Calculated properties

* Ag2NiSn (F-43m), -0.5% uniaxial strain parallel to [001]: WC average DOS within approximately ±0.2 eV of the Fermi level 0.442 states/eV per atom, mean carrier speed at the Fermi energy 7.567 10⁵ m/s, E_strain 0.050 meV/atom, uniaxial normal stress (compression negative) -0.132 GPa
* high quartz (silica), (0001)-plane biaxial strain: +2%: GGA-PBE effective mass of electrons 0.52 mₑ; vs lab value: SiO2 (amorphous): electron mass = 0.5 m_e (film, tunnelling effective mass, thermally grown thin oxide, Fowler-Nordheim tunnelling)
* ordered Sn0.2Ge0.1Si0.7 (Cm): GFN1-xTB (tight binding) cell volume per atom 23.8 Å³/atom
* Co2Cr3MnO8 (R-3m): PBE+U a 5.998 angstrom, c lattice constant 14.70 angstrom
* Au4N3Br2Cl (C2), -1.5% uniaxial strain parallel to [100]: rev-vdW-DF2 average DOS within approximately ±0.2 eV of the Fermi level 0.206 states/eV per atom
* MgZnO2 (P-6m2), -1.5% biaxial strain in the (10-10) plane, other dimensions held: HSE06@PBE calculated minimum direct band gap 3.956 eV; vs lab value: MgZnO2 (alloy, P63mc): band gap = 4.5 eV (film)
* Sr2TiRuO6 (I4/m): GGA-PBEsol net magnetic moment μ 0.19 μB/atom
* BaSrZr2O6 (P4/mmm), (001)-plane biaxial strain: +3.6%: GGA-PBEsol cell volume per atom 15.2 Å³/atom
* Ge2SnTiO6 (Pmm2): revPBE (remark: doubtful: it includes the strain energy of another functional's geometry) ΔEf -1.52 eV per atom
* Li2NbSbO6 (R3), R3 ordered phase, 77% dissimilar pairs: LDA ΔEf -2.46 eV per atom
* VNbS4 (Cmmm), at 4 GPa: rSCAN average DOS within approximately ±0.2 eV of the Fermi level 0.602 states/eV per atom
* GeBi2Te4, two-dimensional structure, under an in-plane biaxial strain of -0.8%: HSE06@PBE calculated bandgap 0.89 eV
* ReMoSSe3 (P3m1): r²SCAN (remark: doubtful) highest spin moment of any atom 0.699 Bohr magnetons
* CuAl5 (P-3m1), -1.5% uniaxial strain parallel to [0001]: GGA-PBEsol average transverse strain 0.494 %
* Mn2MgB2 (Cmmm): GGA-PBE average DOS within approximately ±0.2 eV of the Fermi level 0.619 states/eV per atom
* ordered Sn0.125Si0.375Ge0.5 (Amm2), (010)-plane biaxial strain: -2.4%: GGA-PBE d_max from Sn to its first coordination shell 2.595 angstrom, lattice strain Δd/d0 of the (010) planes 1.308 %
* Ru2PtAgAl (I4mm): BLYP average DOS within approximately ±0.2 eV of the Fermi level 1.131 states/eV per atom
* CuO (P42/mmc), +1% uniaxial strain along [110]: GGA-PBE average DOS within approximately ±0.2 eV of the Fermi level 0.563 states/eV per atom, mean carrier speed at the Fermi energy 2.916 10⁵ m/s, E_strain 0.098 meV/atom, uniaxial normal stress (compression negative) 0.301 GPa
* TiPtSn (F-43m), lattice fixed to that of TiPtGe: GGA-PBE static dielectric constant κ 22.7
* ZrO2 (zirconia) (P42/nmc): PBE0 calculated bandgap 6.47 eV; vs lab value: band gap = 5.8 eV (tetragonal)
* WPt (Pmma), (100)-plane biaxial strain: -2%: LDA calculated bandgap 0.00 eV
* ordered Sn0.5Ge0.5 (P63mc): GGA-PBE (remark: doubtful: it includes the strain energy of another functional's geometry) E − E(I-4m2) -122.5 meV/atom
* NbTi3C2Si2 (Pmm2): GGA-PBEsol ΔEf -0.32 eV per atom
* BaNiOSe (Cmcm), -0.5% uniaxial strain parallel to [100]: GGA-PBE average DOS within approximately ±0.2 eV of the Fermi level 0.715 states/eV per atom, E_strain 0.195 meV/atom, uniaxial normal stress (compression negative) -0.356 GPa
* Hf4ZrN5 (R-3m), -1% biaxial strain in the (0001) plane: GGA-PBE average DOS within approximately ±0.2 eV of the Fermi level 0.313 states/eV per atom, E_strain 3.382 meV/atom, half-trace of the in-plane stress tensor (compression negative) -4.737 GPa
* BN (boron nitride) (P-6m2), (0001)-plane biaxial strain: +3%: vdW-DF (remark: doubtful) mh* (harmonic average over directions) 1.041 mₑ
* GaSb3As4 (R3m): GGA-PBE (remark: without LO-TO splitting) highest-frequency Γ mode without LO–TO splitting 269 cm⁻¹
* hcp cadmium: GGA-PBE average DOS within approximately ±0.2 eV of the Fermi level 0.339 states/eV per atom, basal-plane Drude plasma energy ħω_p 8.081 eV, Drude plasma frequency for light polarized along c 8.623 eV, out-of-plane (c-axis) ρλ product 10.08 10⁻¹⁶ Ω m²
* SrZnO2 (strontium zinc oxide) (P4/mmm): rigid-ion Morse (force field) (remark: without LO-TO splitting) highest-frequency Γ mode without LO–TO splitting 583 cm⁻¹
* BaZnSe2 (P3m1), at 1 GPa: PET-MAD-S 1.6 (machine-learned potential) cell volume per atom 32.4 Å³/atom
* ScGaSb2 (P3m1): PW91 mh* (harmonic average over directions) 0.122 mₑ
* HfSn2SiO8 (C2/m): SCAN effective mass of electrons 0.31 mₑ